When SnPb$_{2}$SrTe$_{3}$S (Pm) (ε_[100] = -1%, uniaxial) is calculated with B3LYP, the calculated smallest direct gap is 1.774 eV.

When lead oxide (PbO) (P6$_{3}$mc) is calculated with ωB97X, the calculated smallest direct gap is 6.822 eV. Experimentally, PbO (P4/nmm) has a smallest direct gap of 2.84 eV (300 K, optical absorption).

When Ga$_{4}$SiC$_{4}$ (P6$_{3}$mc) ((0001) biaxial strain, ε$_{∥}$ = +1.5%, ε$_{⊥}$ = 0) is calculated with hybrid DFT (HSE06), the calculated smallest direct gap is 2.683 eV.

We ran hybrid DFT (HSE06) on Mg$_{4}$K$_{2}$Cs$_{2}$Sb$_{3}$As (I4mm) and found that its calculated smallest direct gap is 1.664 eV, its hole mass (harmonic mean over directions) is 0.518 m_e, its shear modulus (Hill average) is 12.26 GPa, its Young's modulus (Hill average) is 30.11 GPa, its elastic constant C11 is 51.01 GPa and its elastic constant C12 is 8.32 GPa.

We ran HLE17 on corundum-type Nb$_{2}$Mg$_{4}$O$_{9}$ and found that its calculated smallest direct gap is 3.961 eV.

When La$_{2}$SrTe$_{2}$F$_{4}$ (I4/mmm) (ε_[001] = -1%, uniaxial) is calculated with hybrid DFT (HSE06), the calculated smallest direct gap is 1.374 eV.

We ran r2SCAN+D4 on C$_{5}$H$_{7}$N$_{11}$O$_{6}$ (P$\bar{1}$) and found that its calculated smallest direct gap is 1.907 eV.

When CoTeBr (P3m1) is calculated with hybrid DFT (HSE06), the calculated smallest direct gap is 2.305 eV and the hole mass (harmonic mean over directions) is 0.735 m_e.